Computed values

Formula, Space group, Method, Enthalpy of formation [eV atom⁻¹], experiment
Ba₁₀Tb₆O₁₅I₈, "P2/m, No. 10", r²SCAN+rVV10, -3.0, -
TeO₂, "P2₁/c, No. 14", r²SCAN+rVV10, -1.1, TeO2 (P41212): formation enthalpy -322.6 kJ/mol (298 K)
Cs2In3, I4/mmm, r2SCAN, -0.3, -
Ni₃Zn₂Al, "P-3m1, No. 164", r2SCAN, -0.4, -
ZnCoW₂O₈, "P2, No. 3", r²SCAN+U, -2.0, -
Y₈Rh₃Si₈, "Pm, No. 6", r2SCAN, -0.9, -
K2NaAlH6, Fm-3m, r²SCANh, -0.3, -
KHCO₂, "Cmcm, No. 63", r2SCAN, -1.4, "formation enthalpy -1.409 eV/atom (298.15 K, critically evaluated thermochemical data)"
RbFeTcO₅, "C2/m, No. 12", r²SCAN+U, -1.7, -
KLiMgSe2, I-4m2, r²SCAN+rVV10, -1.5, -
KLi2NbO4, P21/m, r2SCAN, -2.5, -
NaLaFeO4, P4/nmm, r²SCAN+U, -2.3, -
α-PtO₂, "P-3m1, No. 164", r²SCAN+D4, -0.6, PtO2 (phase not stated): formation enthalpy -134 kJ/mol (298 K)
Fr₂HgGeTe₄, "I-42m, No. 121", r²SCAN+rVV10, -0.6, -
Mg₂Mn₄Fe₅Ge₉, "Cmm2, No. 35", r2SCAN, -0.1, -
Zr3Ni4Sb4, I-42m, PBE, -0.7, -